First-principles data

compound & symmetry & case & method & result & expt. \\
\hline
ScNbSi(100) surface & P4/nmm, #129 & 5.8 Å thick & PET-OMAD-S (machine-learned potential) & surface formation energy 2.02 J/m^2 & - \\
YHfP$_{2}$ & R$\bar{3}$m, #166 & - & WC & DOS near E$_{F}$ (about ±0.2 eV) 0.357 states/eV per atom; average electron speed at the Fermi level 6.773 10⁵ m/s & - \\
V$_{8}$Mo$_{3}$(100) surface & C2/m, #12 & 10.7 Å thick & HSE & DOS near E$_{F}$ (about ±0.2 eV) 0.779 states/eV per atom & - \\
Ge$_{3}$Sn$_{3}$Si$_{2}$ & Cm, #8 & - & PET-MAD-S 1.6 (machine-learned potential) & volume 26.4 Å³ per atom & - \\
Ca$_{4}$IrO$_{6}$ & R$\bar{3}$c, #167 & - & TASK & largest local magnetic moment (spin contribution) 0.617 Bohr magnetons & ordered moment = 0.42 μB (for Ir, 4 K, neutron powder diffraction) \\
NaP$_2$S$_6$Y & P$\bar{1}$, no. 2 & neutral vacancy on the S sublattice (site 3 of 6), 40-atom supercell, referenced to the pure elements & MACE-MPA-0 (machine-learned potential) & formation energy 1.22 eV & - \\
Cd$_{2}$ZnHgSe$_{2}$Te$_{2}$ & Cm, #8 & - & MACE-MPA-0+D3(BJ) (machine-learned potential) & G$_{VRH}$ 12.27 GPa; Young's modulus E in the Hill approximation 33.54 GPa; maximum zone-centre vibrational frequency of the computational cell 202.4 cm^-1; mixing energy relative to CdZnSeTe and CdHgSeTe in the R3m structure -2.802 meV/atom; Poisson's ratio (Voigt–Reuss–Hill average) 0.367; longitudinal sound velocity v$_{l}$ (polycrystalline) 3.080 km/s & - \\
Pd$_{3}$In$_{7}$ & Im$\bar{3}$m, #229 & $\mathrm{Sn_{In}}$ (4-fold site), 1 of 28 replaced & vdW-DF3-opt2 & DOS near E$_{F}$ (about ±0.4 eV) 0.234 states/eV per atom & - \\
CaLa$_{2}$Cu$_{3}$ & P4/mmm, #123 & $\mathrm{Ce_{La}}$, 1 of 8 replaced & r²SCAN & DOS near E$_{F}$ (about ±0.4 eV) 0.993 states/eV per atom & - \\
Pt$_{7}$PdGe$_{3}$Si$_{5}$ & Pm, #6 & neutral $\mathrm{Pd_{Ge}}$ (next to 2 Ge, 2 Pd and 4 Pt), 32 atoms per supercell & r²SCAN & DOS near E$_{F}$ (about ±0.4 eV) 0.235 states/eV per atom & - \\
PtCu & Pmc21 & (110) surface, 11.4 Å film & r²SCAN & surface formation energy 1.99 J/m^2 & - \\
Li$_{2}$AuSn$_{2}$ & I4$_{1}$/amd, #141 & - & r2SCAN+SOC & DOS near E$_{F}$ (about ±0.2 eV) 0.254 states/eV per atom & - \\